Calculated properties

Compound	Space group	System	measured	Method	Calculated E_gap [eV]
Sc4RuZn	P4/mmm	-	-	optB88-vdW	0.00
Sc₆Se₂S₃	No. 12	-	-	DFT (r2SCAN)	0.00
TaMoN(110) surface	No. 129	film 8.7 angstroms in thickness	-	HSE12s	0.00
Heusler MnFe₂Ge(110) surface	-	film 7.9 angstroms in thickness	-	hybrid DFT (HSE06)	0.00
Rb₂NaMnF₆(100) surface	No. 139	film 11.7 angstroms in thickness	-	hybrid DFT (HSE06)	3.60
ScSbO3	R3m	-	-	DFT (r2SCAN)	3.93
KHSe	No. 9	-	-	DSH	5.64
Sr₂TiO₃F₂(100) surface	No. 129	film 7.5 angstroms in thickness	bulk Sr2TiO3F2 (P4/nmm): band gap = 3.36 eV (powder, 295 K, diffuse reflectance)	hybrid DFT (HSE06)	5.03